compound	symmetry	case	functional	remark	result	measured
Nb2TaGe6	C222, orthorhombic	(001) facet, 20.2 Å slab	r2SCAN	-	average nearest-neighbor distance ⟨dNN⟩ 2.629 Å; slab thickness d between the centres of the outermost atoms 18.40 Å; separation of the closest pair of atoms 2.559 Å	-
Ca3SiO	Imma, orthorhombic	point defect Pd(Ca) (10-fold site), 1 of 18 replaced	PET-OMat-S (machine-learned potential)	-	substitution energy 1.05 eV	-
Pd12Hf3Mg	P4/mmm, tetragonal	point defect Mg(Hf)^{0} (site 2 of 2), 32-site supercell	OFR2	-	DOS within ~0.4 eV of EF 0.548 states/eV per atom	-
CeRh2Sn2	P4/nmm	-	PBEsol	-	a 4.398 Å; lattice constant c 10.74 Å; density 9.329 g/cm³; average nearest-neighbor distance ⟨dNN⟩ 2.732 Å; separation of the closest pair of atoms 2.538 Å	a = 4.472 Å (polycrystal)
Ni4CaSi2	P42/mnm, tetragonal	(001) facet, 5.4 Å slab	r2SCAN	-	average nearest-neighbor distance ⟨dNN⟩ 2.345 Å; slab thickness d between the centres of the outermost atoms 4.328 Å; separation of the closest pair of atoms 2.245 Å	-
La4GeP2Se	P-1, triclinic	-	PBEsol	-	a 8.513 Å; b-axis lattice constant 8.540 Å; lattice constant c 8.545 Å; density 5.793 g/cm³; average nearest-neighbor distance ⟨dNN⟩ 2.995 Å; average distance between Ge and its 6 nearest neighbours 3.027 Å	-
TiCuAl6	Cmmm	neutral C interstitial, 32-atom cell, from the pure elements	LDA	doubtful: it includes the strain energy of another functional's geometry	formation enthalpy 1.72 eV	-
ordered Cr3Sn0.25Si0.75	Fm-3, cubic	-	PBEsol	-	longitudinal sound velocity vl (polycrystalline) 7.759 km/s; transverse wave speed cT in a polycrystalline solid 4.441 km/s; elastic-constant Debye temperature TD 647.5 K	-
CuPt4La2Si3	C222, orthorhombic	point defect Ge(Si) (5-fold site), 1 of 9 replaced	SevenNet-0 (machine-learned potential)	-	substitution energy 0.35 eV	-
Ga2PtIrLa	Cmme, orthorhombic	point defect Au(Pt), 1 of 6 replaced	PBEsol	-	a 6.096 Å; b-axis lattice constant 6.099 Å; lattice constant c 10.16 Å; average bond length at the dopant site (5 nearest neighbors) 2.585 Å; ΔV/V (per-atom volumes) 0.538 %	-
SnZn8Mg3	P3m1, trigonal	point defect H(i)^{0}, 36-site supercell	r2SCAN+D3(BJ)-ATM	-	DOS within ~0.4 eV of EF 0.259 states/eV per atom	-
W3Si5C8	Cm, monoclinic	point defect V(W)^{0} (site 2 of 3), 32-site supercell	r2SCAN	doubtful: the average over energy may be far from the value at the Fermi level itself, and can even change the other way	DOS within ~0.4 eV of EF 0.159 states/eV per atom	-
InAg3Ba	I4mm, tetragonal	(100) facet, 10.0 Å slab	PBEsol	-	DOS within ~0.2 eV of EF 0.438 states/eV per atom	-
Fe13Ge3	Pm-3m, cubic	point defect Li(Fe) (site 2 of 4), 1 of 26 replaced	PBEsol	-	substitution energy 0.96 eV	-
calcium metagermanate wollastonite	P-1, triclinic	point defect Bi(Ca) (site 3 of 3), 1 of 6 replaced	r2SCAN+rVV10	doubtful: it includes the strain energy of another functional's geometry	substitution energy 6.85 eV	-
Ga5InPt2Zr8	I4/mmm, tetragonal	-	HSE06	doubtful: the cells may differ in a second way, such as a distortion that only some of them made, so their differences needn't come from the stated change	DOS within ~0.4 eV of EF 0.524 states/eV per atom; mixing enthalpy with respect to P4/mmm Zr4PtIn3 and P4/mmm Zr4PtGa3 4.332 meV per atom	-
MgLa2YCo	P4/mmm	-	HISS	-	DOS within ~0.4 eV of EF 0.943 states/eV per atom	-
GaMg2	R32, rhombohedral	(10-10) facet, 7.7 Å slab	PBEsol	-	DOS within ~0.2 eV of EF 0.378 states/eV per atom	-
V-phase AlSc2Si2	-	-	SCAN+rVV10	-	heat of formation -0.75 eV/atom	-
ordered GaTe0.5S0.5	P-3m1, trigonal	-	rev-vdW-DF2	-	calculated minimum vertical band gap 0.545 eV	-
Al3CuRu2	P4/mmm, tetragonal	(110) facet, 8.6 Å slab	r2SCAN	-	surface formation energy 2.05 J/m²	-
Ir2TaZr	P4/mmm, tetragonal	-	HLE17	-	DOS within ~0.2 eV of EF 0.849 states/eV per atom; avg. Fermi velocity vF 3.693 10⁵ m/s	-
YMg4Ca5	P4/mmm, tetragonal	-	PET-OMat-S (machine-learned potential)	-	atomic volume 32.4 A^3/atom	-
CaPt3P	Pm	neutral Ca vacancy, 30-atom cell	rev-vdW-DF2	-	DOS within ~0.4 eV of EF 0.406 states/eV per atom	-